Simulation summary

compound, symmetry, case, method, volume per atom [Å^3/atom], measured
Be₂GeP₄Si, I4̄, -, PET-OMat-S (machine-learned potential), 17.3, -
CaZrCo2, P4/mmm, -, r2SCAN, 18.0, -
FeMnSn₂, Fm3̄m, -, WC, 16.1, -
BaBeSbH, P3m1, -, AM05, 20.6, -
Cd₆HgSe₃Te₄, R3m, -, Stillinger-Weber (force field), 31.2, -
In₂NV₂, R3̄m, -, r2SCAN, 15.7, -
Ag₂KO₄V, I4̄2m, -, AM05, 15.2, -
Au₅Cu, P4/mmm, -, PBEsol, 16.1, -
AgC₂K, P4/mmm, -, vdW-DF2, 25.1, -
Ag₂B, Pnnm, -, PET-OMat-S (machine-learned potential), 15.7, -
Be2CdZnSe4, R3m, -, r2SCAN, 21.3, -
rubidium tetrachlorozincate, I4/mmm, -, AM05, 28.8, Rb2ZnCl4 (Pnma): volume = 30.21 Å³/atom (diffraction)
Cu₄LiTi, F4̄3m, -, r2SCAN, 13.0, -
Ge₆NbTa₂, C222, -, SevenNet-l3i5 (machine-learned potential), 16.5, -
CaAg2Ga3, P6/mmm, -, HSE12+SOC, 19.5, -
Sc2NbZn, P4/mmm, -3.6% biaxial strain in the (100) plane, HSE06, 18.9, -